DFT results

## Mn2InAl in P4/mmm
HSE03 results
theoretical VBM–CBM gap: 0.00 eV

## Ga2S2Te in I41md, +0.5% uniaxial strain along [100]
DFT-HSE06 results
c-axis length: 10.25 Å
calculated density: 4.190 g/cm^3

## Sr3PbSn2O9 in P-3m1, at 4 GPa
CHGNet 0.3.0 (machine-learned potential) results
cell volume per atom: 14.2 Å³/atom

## Ag6ZnGa in P-6m2, at 6 GPa
DFT-PBEsol results
remark: doubtful: the k-mesh, or the interpolation on it, may be too coarse
DOS near EF (about ±0.2 eV): 0.269 states/eV per atom

## YAuOSe in Cmme
DFT-r2SCAN results
remark: doubtful
hole conductivity effective mass (directional harmonic mean): 0.320 m0

## Cr3Co in Pm-3n, under uniaxial strain of +0.8% in the [001] direction
DFT (LDA) results
remark: doubtful
MAE per atom (> 0 for easy axis): -0.001 meV atom⁻¹
uniaxial magnetocrystalline anisotropy constant Ku (positive for easy axis): -0.021 MJ/m³
orbital moment of the most magnetic element: 0.019 μ_B
strain energy: 0.918 meV atom⁻¹
tension-positive uniaxial stress: 3.529 GPa

## C4H20Cl6Ir2O6 in P-1, under uniaxial strain of -1.5% in the [100] direction
HSE06+D3 results
unit-cell parameter a: 7.021 Å
b-axis length: 7.427 Å
c-axis length: 8.644 Å
calculated density: 3.025 g/cm^3
avg. NN distance rNN: 1.286 Å
min. C–1NN distance: 1.080 Å
expt.: C4H20Cl6Ir2O6 (P-1): a = 7.144, b = 7.488, c = 8.636 Å (single crystal, 100 K, single-crystal X-ray diffraction, on the paper's own axes)

## HfZr2Pt4Ge4 in Immm, at p = 8 GPa
DFT-HSE06 results
theoretical VBM–CBM gap: 0.00 eV

## B5N4Sb in Imm2, fixed B5N4As cell
vdW-DF3-opt1 results
theoretical VBM–CBM gap: 0.00 eV

## gallium in Pa-3
r2SCAN-L results
cell volume per atom: 19.0 Å³/atom
expt.: Ga (Cmcm): volume 18.68 Å³/atom (257 K, diffraction)

## Cu2HgSnSTe3 in Cm, under uniaxial strain of +1% in the [010] direction
BEEF-vdW results
DOS near EF (about ±0.2 eV): 0.071 states/eV per atom

## LaAu4In3 in P4/mmm
r2SCAN+rVV10 results
DOS near EF (about ±0.2 eV): 0.463 states/eV per atom

## LiPd2In in Fm-3m, on the lattice of ZrPd2In
WC results
DOS near EF (about ±0.2 eV): 0.461 states/eV per atom
Fermi-surface average of vF: 7.056 10⁵ m/s

## A15-type V3Ge, under uniaxial strain of +1% in the [110] direction
vdW-DF3-opt1 results
cell volume per atom: 13.1 Å³/atom
expt.: unstrained V3Ge (Pm-3n): volume 13.55 Å³/atom (diffraction)

## CdLaAu2Zn2 in P-3m1, under uniaxial strain of +0.75% in the [11-20] direction
DFT-r2SCAN results
cell volume per atom: 20.8 Å³/atom

## CrPt4NiP in P4/mmm
DFT-PBEsol results
formation energy: -0.30 eV atom⁻¹

## C4F6 in R-3m, (0001)-plane biaxial strain: +1%
HSE06+D3 results
out-of-plane strain normal to (0001): -0.005 %

## cadmium diphosphide in Pna21, (100)-plane biaxial strain: +1%
PET-MAD-S 1.6 (machine-learned potential) results
strain energy: 1.322 meV atom⁻¹
mean in-plane normal stress in the tension-positive convention: 0.874 GPa

## Mo4TaN4 in I4/m
PBEsol+DMFT results
theoretical VBM–CBM gap: 0.00 eV

## thiourea (CH4N2S) in Pnma, at p = 2 GPa
rVV10 results
cell volume per atom: 9.5 Å³/atom
expt.: CH4N2S (Pnma) at ambient pressure: volume 11.27 Å³/atom (diffraction)

## ZnAg2Mn2O6 in R-3
DFT-PBEsol results
cell volume per atom: 11.3 Å³/atom

## HfZr2S5Te in P1
HSE06+D3 results
remark: doubtful
me*: 0.60 m0

## MnNiSe2O8 in P-3m1
DFT-HSE06 results
remark: not the ground state
elastic stiffness constant C44: 20.65 GPa
largest local magnetic moment (spin contribution): 4.589 μ_B
Poisson's ratio (Voigt–Reuss–Hill average): 0.340
longitudinal sound velocity vl (polycrystalline): 5.601 km s⁻¹
speed of sound (shear waves, polycrystal): 2.755 km s⁻¹
θD from elastic constants: 392.9 K

## PbSn4ZnSe6 in P2/m
MS-PBEl results
cell volume per atom: 26.8 Å³/atom